PBEsol+SOC run on BaCoPtP2 (I-4m2, tetragonal), lattice parameters set to BaCoNiP2 values finished: D(E) averaged from about 0.2 eV below to about 0.2 eV above E_F = 0.674 states/eV per atom, max. atomic spin moment m_s = 0.606 Bohr magnetons, maximum on-site orbital magnetic moment (absolute value) = 0.013 Bohr magnetons
HSE06 run on Al5NAs4 (Imm2) finished: calculated band-gap energy = 0.56 eV
HSE06 run on AgP3O6 (P2/m, monoclinic) finished: calculated band-gap energy = 2.09 eV
PBEsol run on ordered Cd0.6Mg0.4S0.8Se0.2 (R3m, rhombohedral) (remark: doubtful) finished: static k value = 8.7
OFR2 run on VWTaRu (F-43m, cubic) finished: ΔH_f = -0.06 eV per atom
HSE06 run on ordered CoAsSe0.25S0.75 (R3, rhombohedral) finished: atomic volume = 14.6 Å3/atom
PBEsol run on MgSO4 (I-4), +0.5% uniaxial strain along [001] finished: atomic volume = 17.4 Å3/atom [lab value: unstrained MgSO4 (Pnma): volume 11.35 Å³/atom (293 K, diffraction)]
r2SCAN run on NbAuAl (P-6m2), on the lattice of HfAuAl finished: D(E) averaged from about 0.2 eV below to about 0.2 eV above E_F = 0.549 states/eV per atom, avg. Fermi velocity v_F = 2.746 10⁵ m/s, intraband plasma frequency ω_p (isotropic average) = 2.611 eV, in-plane Drude plasma frequency = 2.409 eV, ħω_p,c = 2.974 eV, directionally averaged resistivity–mean free path product = 21.95 10⁻¹⁶ Ω m²
PBEsol run on LaRhAl4Si2 (P4/mmm, tetragonal) finished: lowest zone-center optical phonon frequency (negative if imaginary) = 98.32 cm-1, phonon contribution to the basal-plane electrical resistivity at 300 K = 29.70 μΩ-cm, ρ_ph(300 K) along c = 48.47 μΩ-cm, electron-phonon coupling constant λ = 0.454, mean free path of electrons at 300 K = 6.743 nm
PBEsol run on TiNiCu (I4mm, tetragonal) finished: ΔH_f = -0.33 eV per atom
DD-r2SCANH run on SrAl2O4 (C2, monoclinic), ε_biax = +0.75% in the (010) plane finished: calculated band-gap energy = 7.91 eV [lab value: unstrained SrAl2O4 (P21): band gap 6.5 eV]
optB86b-vdW run on Cu2MoBr6 (R-3, rhombohedral), ε_biax = +2.4% in the (0001) plane finished: calculated band-gap energy = 0.00 eV
HSE06 run on In3Al3Sb2As4 (P3m1, trigonal), ε_biax = -2% in the (11-20) plane finished: strain component in the direction normal to (11-20) = 1.376 %
rVV10 run on LaAuSTe (R-3m, rhombohedral) finished: D(E) averaged from about 0.2 eV below to about 0.2 eV above E_F = 0.029 states/eV per atom, Hill shear modulus = 10.03 GPa, Hill-averaged Young's modulus = 28.06 GPa, elastic stiffness coefficient c11 = 85.42 GPa, elastic stiffness coefficient c12 = 60.02 GPa, elastic stiffness coefficient c13 = 31.58 GPa
MACE-MPA-0 (machine-learned potential) run on YHfCu (P4/nmm) finished: Hill shear modulus = 31.42 GPa, Hill-averaged Young's modulus = 82.63 GPa, elastic stiffness coefficient c11 = 101.9 GPa, elastic stiffness coefficient c12 = 62.44 GPa, elastic stiffness coefficient c13 = 55.74 GPa, elastic stiffness coefficient c33 = 119.2 GPa
MACE-MPA-0 (machine-learned potential) run on ordered Cs0.5Rb0.5NaZr0.5Ti0.5O3 (Amm2, orthorhombic) finished: Hill shear modulus = 18.95 GPa, Hill-averaged Young's modulus = 49.46 GPa, largest normal-mode wavenumber at the simulation cell's Brillouin-zone center = 747.3 cm-1, CsRbNa2Ti2O6–CsRbNa2Zr2O6 mixing energy (Amm2 endmembers as reference) = 6.030 meV atom⁻¹, VRH Poisson's ratio = 0.305, longitudinal sound velocity v_l (polycrystalline) = 4.105 km s⁻¹